First-principles data

At the MS-B86bl level, tetragonal Si5C4Ge (space group I-4m2, #119) shows a formation energy of 0.01 eV atom⁻¹.
According to vdW-DF2, orthorhombic GaTaO4 (gallium tantalum oxide) (space group Cmmm, #65) (+2% uniaxial strain along [010]) has a volume per atom of 12.0 A^3/atom.
At the HSE level, trigonal Sc2N (scandium nitride) (space group P-3m1, #164) (on the lattice of Sc2O) shows a N(E) within ~0.2 eV of EF of 0.648 states/eV per atom and an average electron speed at the Fermi level of 3.246 10⁵ m/s.
According to SevenNet-l3i5 (machine-learned potential), hexagonal Ca3SeC3 (space group P-6m2, #187) (-0.75% uniaxial strain along [0001]) has a minimum optical phonon frequency ω_min at the Γ point (imaginary modes negative) of 79.45 cm-1.
Experimentally, MgWO4 (wolframite, P2/c) has a bulk modulus of 160 GPa (powder, high-pressure x-ray diffraction). At the GGA-PBEsol level, monoclinic MgWO4 (magnesium tungsten oxide) (space group P2_1/c, #14) shows a bulk elastic modulus of 16 GPa.
According to DFT-LDA, MgY2Te4 (space group R-3m) has a Hill-averaged shear modulus GH of 21.93 GPa, a Young's modulus (Voigt–Reuss–Hill average) of 54.95 GPa, a stiffness matrix element C11 of 77.70 GPa, a stiffness matrix element C12 of 21.60 GPa and a stiffness matrix element C13 of 19.56 GPa.
According to HSE, tetragonal BaFeRhP2 (barium iron rhodium phosphide) (space group I-4m2, #119) (-0.5% uniaxial strain along [001]) (remark: without LO-TO splitting) has a highest phonon wavenumber at q = 0 (without LO–TO splitting) of 413 cm-1.
At the OFR2 level, tetragonal Au-Li-Cu compound AuLiCu2 (space group P4/mmm, #123) shows a formation energy of -0.18 eV atom⁻¹.
At the r2SCAN+D3(BJ) level, cubic SrCaAlTaO6 (space group F-43m, #216) shows a maximum zone-centre vibrational frequency of the computational cell of 906.3 cm-1.
At the HSE12s level, tetragonal Ca-Au-Zn compound CaAuZn3 (space group I4mm, #107) shows a volume per atom of 20.1 A^3/atom.
At the r²SCAN level, rhombohedral Sr-Au-In compound SrAu2In (space group R-3m, #166) shows a N(E) within ~0.2 eV of EF of 0.428 states/eV per atom, an average electron speed at the Fermi level of 9.165 10⁵ m/s, a Drude ħω_p (rms average over x, y and z) of 6.430 eV, an in-plane Drude plasma frequency of 7.308 eV, a Drude plasma energy ħω_p along the c axis of 4.151 eV and a direction-averaged ρλ of 12.08 10⁻¹⁶ Ω m².
According to GAM, orthorhombic La-Ti-Ni compound LaTiNi2 (space group Amm2, #38) (remark: doubtful: the average over energy may be far from the value at the Fermi level itself, and can even change the other way) has a N(E) within ~0.2 eV of EF of 1.323 states/eV per atom.